Calculated properties

compound, space group, case, functional, remark, result, expt.
Pt3Al, Pm-3m, -, r²SCAN, -, a-axis length 3.889 Å; mass density 17.28 g/cc; mean nearest-neighbour (NN) spacing 2.750 Å; minimum first-shell coordination distance d_min of Pt 2.750 Å; longest Pt–neighbour distance in the first coordination sphere 2.750 Å, a = 3.876 Å (Cu3Au type); Pt3Al (phase not stated): density = 17.453 g/cm³ (X-ray)
HfNbCS, #187, -, r²SCAN, -, a-axis length 3.355 Å; c-axis length 11.72 Å; mass density 9.174 g/cc; mean nearest-neighbour (NN) spacing 2.346 Å, -
BaTa₂O₆, #123, -, r²SCAN, -, a-axis length 3.966 Å; c-axis length 8.085 Å; mass density 7.771 g/cc; mean nearest-neighbour (NN) spacing 2.067 Å, "BaTa2O6 (hexagonal, P6/mmm): density = 7.65 g/cm³ (experimental density)"
HfAgZn₂, #71, -, PBEsol, -, a-axis length 4.486 Å; lattice constant b 4.487 Å; c-axis length 6.360 Å; mass density 10.82 g/cc; mean nearest-neighbour (NN) spacing 2.749 Å; mean Ag–neighbor distance (8 nearest neighbors) 2.750 Å, -
TlInCl₃, #146, -, PBEsol, -, a-axis length 7.551 Å; c-axis length 18.91 Å; mass density 4.540 g/cc; mean nearest-neighbour (NN) spacing 2.708 Å; minimum first-shell coordination distance d_min of Cl 2.518 Å; longest Cl–neighbour distance in the first coordination sphere 2.557 Å, -
C₃IN, #11, at 3 GPa, HSE06+D3, -, a-axis length 5.142 Å; lattice constant b 6.025 Å; c-axis length 5.902 Å; mass density 3.252 g/cc; mean nearest-neighbour (NN) spacing 1.341 Å; minimum first-shell coordination distance d_min of C 1.159 Å, -
Y₄S₃O₄, #38, -, r²SCAN, -, a-axis length 8.151 Å; lattice constant b 3.776 Å; c-axis length 12.08 Å; mass density 4.606 g/cc; mean nearest-neighbour (NN) spacing 2.275 Å, -
CsNO₂, #8, -, r²SCAN, doubtful: two programs disagree under PBEsol, a-axis length 7.525 Å; lattice constant b 5.852 Å, -
In₂GaAl₂Sb₅, #160, at 1 GPa, r²SCAN, -, a-axis length 4.438 Å; c-axis length 54.47 Å; mass density 5.158 g/cc; mean nearest-neighbour (NN) spacing 2.692 Å, -
HfS, #109, -, r²SCAN, -, a-axis length 3.399 Å; c-axis length 11.85 Å; mass density 10.22 g/cc; mean nearest-neighbour (NN) spacing 2.599 Å, -
alpha-Bi₂O₃, -, at 5 GPa, r²SCAN, -, a-axis length 5.832 Å; lattice constant b 7.863 Å; c-axis length 7.346 Å; mass density 9.952 g/cc; mean nearest-neighbour (NN) spacing 2.158 Å; minimum first-shell coordination distance d_min of O 2.139 Å, "Bi2O3 (monoclinic alpha, P21/c): a = 5.849, b = 8.166, c = 7.51 Å (P21/c setting, on the paper's own axes); Bi2O3 (monoclinic, P21/c) at ambient pressure: density = 9200 kg/m³, or 9.2 g/cm³"
YZrP2, C2/m, -, r²SCAN, -, a-axis length 6.673 Å; lattice constant b 3.852 Å; c-axis length 6.738 Å; mass density 4.918 g/cc; mean nearest-neighbour (NN) spacing 2.707 Å; mean Zr–neighbor distance (6 nearest neighbors) 2.679 Å, -